Benchmark for Cs3AuGe4 (Pmmn)

Volume: measured: 35.69 Å³/atom (diffraction) | calculated: r2SCAN+D3(BJ)-ATM 35.97 Å³/atom; LDA 33.28 Å³/atom; MACE-MPA-0 (machine-learned potential) 37.86 Å³/atom; PBEsol 35.14 Å³/atom; MACE-MPA-0+D3(BJ) (machine-learned potential) 35.93 Å³/atom; HSE06 37.38 Å³/atom; SevenNet-0 (machine-learned potential) 37.44 Å³/atom; PET-OMat-S+D3(BJ) (machine-learned potential) 35.64 Å³/atom; r2SCAN 36.79 Å³/atom; LAK 38.3 Å³/atom; PET-OMAD-S (machine-learned potential) 35.04 Å³/atom; r2SCAN+rVV10 35.51 Å³/atom